Computed values

| formula | space group | case | functional | calculated VBM–CBM gap [eV] | experiment |
|---|---|---|---|---|---|
| TiIr2Ga | I4/mmm | uniaxial strain ∥ [001]: -1% | HSE12s | 0.00 | - |
| Cu3Au-type Ni3Sn | - | uniaxial strain ∥ [001]: +1.2% | MS-B86bl | 0.00 | unstrained Ni3Sn (P63/mmc): band gap 0 eV (metallic, no gap) |